First-principles data

We ran r2SCAN on europium(II) carbonate (EuCO3) [Pnma] and found that its mean atomic volume is 12.8 Å3/atom.
When zinc nitride (Zn3N2) [Pn-3m] is calculated with HSE06, the mean atomic volume is 11.8 Å3/atom.
We ran r2SCAN+U on MgNiMnF6 [P42nm] and found that its mean atomic volume is 11.7 Å3/atom.
We ran r2SCAN on sodium niobate (NaNbO3) [I4/mcm] and found that its mean atomic volume is 11.9 Å3/atom. In experiments on NaNbO3 (Pbcm), the volume is 11.88 Å³/atom (diffraction).
When LaMg8Zn [C2/m] (no spin) is calculated with r2SCAN, the mean atomic volume is 23.1 Å3/atom.
When CsLi3Cd2S4 [I-4m2] is calculated with HSE06, the mean atomic volume is 23.1 Å3/atom.
When In2SbAs [P-4m2] is calculated with r2SCAN, the mean atomic volume is 31.8 Å3/atom.
We ran r2SCAN on PSOF7 [P1] and found that its mean atomic volume is 16.0 Å3/atom.
When Li2ZrBr4Cl2 [Fddd] is calculated with r2SCAN, the mean atomic volume is 26.7 Å3/atom.
We ran r2SCAN on CeRhPd2 [P4/mmm] and found that its mean atomic volume is 17.1 Å3/atom.
When sodium hydroxide (NaOH) [C2/c] is calculated with PBE, the mean atomic volume is 11.8 Å3/atom. In experiments on NaOH (P21/m), the volume is 10.98 Å³/atom (diffraction).
When YCoC2 [Amm2] is calculated with PBE, the mean atomic volume is 12.1 Å3/atom.
We ran r2SCAN+U on CsV(SO4)2 [P-3] and found that its mean atomic volume is 15.3 Å3/atom.
We ran PBE on CrNiAs [Pnma] and found that its mean atomic volume is 13.4 Å3/atom. In experiments on CrNiAs (P-62m), the volume is 13.09 Å³/atom (diffraction).
When Fe3V3O10 [P-1] is calculated with r2SCAN+U, the mean atomic volume is 10.3 Å3/atom.
When Rb2HgBr4 [P21] is calculated with r2SCAN+rVV10, the mean atomic volume is 36.7 Å3/atom.
We ran r2SCAN on Ra3PbO5 [P4/ncc] and found that its mean atomic volume is 21.1 Å3/atom.
We ran r2SCAN+U on Sr4FeO5 [Cmcm] and found that its mean atomic volume is 16.4 Å3/atom.
We ran r2SCAN+rVV10 on chromium(II) selenide (CrSe) [P42/mmc] and found that its mean atomic volume is 23.5 Å3/atom. Experiment gives CrSe (P63/mmc) a volume of 17.97 Å³/atom (diffraction).
We ran PBE on lithium orthoniobate (Li3NbO4) [Pmn21] and found that its mean atomic volume is 11.6 Å3/atom. As measured, Li3NbO4 (C2/m) has a volume of 9.39 Å³/atom (20 K, diffraction).
When Bi2CuO2I3 [P21/m] is calculated with r2SCAN+rVV10, the mean atomic volume is 25.7 Å3/atom.
When potassium lanthanum tungstate (KLaW2O8) [I-4] is calculated with HSE06, the mean atomic volume is 15.0 Å3/atom.
When CaNiO3 [P6322] is calculated with r2SCAN, the mean atomic volume is 12.2 Å3/atom.
When La2O2F [P4/nmm] is calculated with r2SCAN+rVV10, the mean atomic volume is 20.1 Å3/atom.